DFT results

| formula | space group | system | lab value | method | remark | result |
|---|---|---|---|---|---|---|
| KNaMg2As2 | #99 | - | - | MACE-MPA-0 (machine-learned potential) | - | volume 25 Å³ per atom |
| chalcopyrite zinc germanium diarsenide | - | - | highest zone-centre phonon = 276 cm⁻¹ (room-temperature micro-Raman) | DFT (LDA) | without LO-TO splitting | highest Γ-point phonon frequency 277 cm⁻¹ |
| Na3TlI4 | #65 | - | - | PET-MAD-S 1.6+D3(BJ) (machine-learned potential) | - | bulk modulus K 19 GPa |
| Ge2Pb5C | Pmm2 | - | - | SOGGA | - | calculated VBM–CBM gap 0.0 eV |
| AlGa3Te4 | #221 | - | - | DFT-r2SCAN | doubtful | mixing energy relative to GaTe and AlTe in the Fm-3m structure -7.441 meV/atom |
| CuRh2 | #139 | - | - | PBEsol+SOC | - | calculated VBM–CBM gap 0.0 eV |
| wolframite InTaO4 | P2/c | - | volume = 11.98 Å³/atom (diffraction) | HSE12s | - | volume 12 Å³ per atom |
| CdZn7S7Se | P3m1 | - | - | PET-OMAD-S (machine-learned potential) | - | volume 20 Å³ per atom |
| In2GaAl2N5 | I-4m2 | - | - | HISS | - | calculated VBM–CBM gap 2.9 eV |
| Al3As2Sb | P3m1 | - | - | DFT-PBEsol | - | volume 25 Å³ per atom |
| Mo3AlGa2Sb3 | #42 | - | - | DFT-HSE06 | - | density of states within about 0.4 eV of the Fermi energy 0.080 states/eV per atom; mixing energy relative to MoAlSb and MoGaSb in the I4mm structure 1.317 meV/atom |
| TaRh3 | #194 | - | TaRh3 (Pm-3m): volume = 14.38 Å³/atom (diffraction) | PET-OMat-S (machine-learned potential) | - | volume 15 Å³ per atom |
| ScIn3AlN5 | R3m | - | - | DFT-HSE06 | - | calculated minimum direct band gap 1.483 eV |
| TaNb2IrNi2 | #139 | - | - | DFT-PBEsol | - | volume 14 Å³ per atom |
| Cs2K2OAt2 | #139 | - | - | DFT-r2SCAN | - | ρ 4.362 g/cc; average nearest-neighbor distance ⟨dNN⟩ 3.061 Å; length of lattice vector a 5.580 Å; unit cell dimension c 19.07 Å; average bond length from K to its 2 closest atoms 2.790 Å |
| Li2SrGeSe2S2 | #42 | - | - | DFT-PBEsol | - | calculated VBM–CBM gap 1.6 eV |
| Be2Sn2PAs3 | #5 | - | - | MACE-MPA-0 (machine-learned potential) | - | volume 22 Å³ per atom |
| AuSnSb | P3m1 | at 6 GPa | - | MS-PBEl | - | density of states within about 0.2 eV of the Fermi energy 0.390 states/eV per atom; mean Fermi velocity ⟨vF⟩ 12.23 10⁵ m/s |
| delafossite CuAlO2 | R-3m | +1% biaxial strain in the (10-10) plane | unstrained CuAlO2 (R-3m): static permittivity = 5.5 (single crystal, along c, polarized infrared reflectance) | DFT (LDA) | - | static relative permittivity 10 |
| Na2GaI3 | #71 | - | - | DFT-PBEsol | without LO-TO splitting | highest Γ-point phonon frequency 138 cm⁻¹ |
| tellurium(IV) oxide | #43 | +3% biaxial strain in the (001) plane | unstrained TeO2 (P41212): volume = 14.66 Å³/atom (diffraction) | PET-MAD-S 1.6 (machine-learned potential) | - | volume 16 Å³ per atom |
| Mg2AgZn2Hg | #12 | +2.25% biaxial strain in the (001) plane | - | WC | - | density of states within about 0.2 eV of the Fermi energy 0.277 states/eV per atom; half-trace of the in-plane stress tensor (compression negative) 3.666 GPa |
| SrCu2SiS4 | #121 | - | - | optB88-vdW | - | average electron effective mass 0.26 mₑ |
| Al5P3BiSb | R3m | - | - | r²SCAN+SOC | - | density of states within about 0.2 eV of the Fermi energy 0.069 states/eV per atom |